DFT results

| Compound | Space group | Functional | Result | observed |
|---|---|---|---|---|
| GdFeO3 | Pnma | PBEsol | C33 267 GPa; C44 80.3 GPa; C66 106 GPa | - |
| C15 GdFe2 | Fd-3m | vdW-DF3-opt2 | volume per atom 15.6 A^3/atom | - |
| double perovskite Ba2EuSbO6 | - | HSE06+D3 | total magnetic moment per atom 0.60 μB/atom | - |
| NaBaP3O9 | P2_12_12_1, #19 | BLYP | heat of formation -2.44 eV/atom | - |
| Ti2InC | P63/mmc | vdW-DF3-opt2 | length of lattice vector a 3.124 Å; unit cell dimension c 14.060 Å | a = 3.13, c = 14.06 Å (MAX phase) |
| C40 NbSi2 | P6_222, #180 | PET-OMat (a learned potential that was trained on PBE), at its own relaxed structure and not DFT's | volume per atom 14.8 A^3/atom | volume = 14.60 Å³/atom (diffraction) |
| AlB2-type YB2 | P6/mmm | r2SCAN+D4 | length of lattice vector a 3.290 Å; unit cell dimension c 3.849 Å | a = 3.298 Å (AlB2 type) |
| Pd2Al | Pnma, #62 | HSE06 | heat of formation -0.98 eV/atom | - |
| BaLa2ZnO5 | I4/mcm, #140 | LDA | εs 28.9 | static permittivity = 20.3 (ceramic, microwave frequency) |
| half-Heusler TiCoSb | - | revPBE | compressional wave velocity vp 5.65 km s⁻¹; vT 3.18 km s⁻¹; ΘD 406 K | longitudinal speed of sound = 5.691 km/s (half-Heusler, ceramic), transverse speed of sound = 3.23 km/s (half-Heusler, ceramic), Debye temperature = 417 K (half-Heusler, from elastic constants, sound velocity measurement) |
| Tm2S3 | Ia-3, #206 | OFR2 | length of lattice vector a 12.393 Å | a = 12.489 Å (diffraction) |
| BeAl6O10 | P2_1/c, #14 | HSE06 | heat of formation -3.12 eV/atom | BeAl6O10 (phase not stated): formation enthalpy = -5624 kJ/mol (298 K) |